Within DFT-PBEsol, Co9AgCu2 (space group P-1) (P-1 order with 67% unlike pairs) is found to have a volume of 11 Å³ per atom.
Within DFT-PBEsol, tetragonal AlFeGe (space group I4mm, tetragonal) is found to have a volume of 13 Å³ per atom.
monoclinic LaYO3 (lanthanum yttriate) (space group P2/c, monoclinic) was studied in SevenNet-0 (machine-learned potential), where its volume equals 15 Å³ per atom.
Within DFT-r2SCAN, cubic Ir-Hg compound Ir7Hg (space group Fm-3m, cubic) is found to have a volume of 15 Å³ per atom.
Within DFT-HSE06, tetragonal LiCd2InSe4 (lithium cadmium indium selenide) (space group I-42m, tetragonal) ((001) biaxial strain, ε = -3%) is found to have a volume of 27 Å³ per atom.
AlPO4 (space group P6422) (+1% biaxial strain in the (0001) plane) was studied in DFT-r2SCAN, where its volume equals 14 Å³ per atom. Measurements on unstrained AlPO4 (P3121) find a volume of 12.86 Å³/atom (diffraction).
MgCdZnSe3 (space group Imm2) was studied in PBEsol+D3(BJ), where its volume equals 25 Å³ per atom.
Mg2ZnHgSe4 (space group Cm) (+2% uniaxial strain along [100]) was studied in MACE-MPA-0 (machine-learned potential), where its volume equals 27 Å³ per atom.
Within DFT-PBEsol, monoclinic V2SnO6 (vanadium tin oxide) (space group C2/c, monoclinic) is found to have a volume of 11 Å³ per atom.
hexagonal SrCuSb (strontium copper antimonide) (space group P63/mmc, hexagonal) was studied in DFT-r2SCAN, where its volume equals 26 Å³ per atom.
rhombohedral AlGe2O6Ta (space group R-3, rhombohedral) (R-3 atomic arrangement with 0% mixed pairs) was studied in rev-vdW-DF2, where its volume equals 13 Å³ per atom.
Within MACE-MPA-0+D3(BJ) (machine-learned potential), rhombohedral perovskite lanthanum aluminium oxide is found to have a volume of 11 Å³ per atom. When it is measured, the volume is 11.05 Å³/atom (diffraction).
Au5Ag4Sb (space group P3m1) (at 4 GPa) was studied in DFT-r2SCAN, where its volume equals 20 Å³ per atom.
Within DFT-PBEsol, tetragonal Lu-Fe-Zn compound Lu4FeZn3 (space group P4/mmm, tetragonal) is found to have a volume of 19 Å³ per atom.
orthorhombic Pb2FeTaO6 (lead ferrotantalate) (space group Pmm2, orthorhombic) (uniaxial [001] strain of +1%) was studied in DFT-r2SCAN (remark: not the ground state), where its volume equals 13 Å³ per atom.
rhombohedral Sc3Ti5C8 (scandium titanium carbide) (space group R-3m, rhombohedral) was studied in DFT-PBEsol, where its volume equals 11 Å³ per atom.
trigonal Co-Ag-Cu compound CoAg4Cu3 (space group P3m1, trigonal) ((10-10) biaxial strain, ε = -1.5%) was studied in EAM (force field), where its volume equals 15 Å³ per atom.
hexagonal Cr-Pt compound CrPt3 (space group P63/mmc, hexagonal) (magnetic configuration: parallel) was studied in OFR2, where its volume equals 15 Å³ per atom. Experimentally, CrPt3 (Pm-3m) has a volume of 14.52 Å³/atom (diffraction).
orthorhombic TiSiO4 (titanium orthosilicate) (space group Cmmm, orthorhombic) was studied in MACE-MPA-0 (machine-learned potential), where its volume equals 9 Å³ per atom.
BaPtSn (space group P213) was studied in DFT-r2SCAN, where its volume equals 30 Å³ per atom.
hexagonal Pd2Si (dipalladium silicide) (space group P-62m, hexagonal) ((10-10) biaxial strain, ε = -2%) was studied in r2SCAN+rVV10, where its volume equals 14 Å³ per atom. In the lab, unstrained Pd2Si (P-62m) shows a volume of 13.94 Å³/atom (diffraction).
Within SevenNet-l3i5 (machine-learned potential), orthorhombic AgCNSe (space group Pnnm, orthorhombic) ((010) biaxial strain, ε = +1.2%) is found to have a volume of 24 Å³ per atom.
Within DFT-HSE06, tetragonal Li3PO4 (lithium orthophosphate) (space group I-42m, tetragonal) is found to have a volume of 10 Å³ per atom. In experiments on Li3PO4 (Pnma), the volume is 9.85 Å³/atom (diffraction).
monoclinic Pd-Pt compound PdPt5 (space group C2/m, monoclinic) (P = 5 GPa) was studied in SG4, where its volume equals 15 Å³ per atom.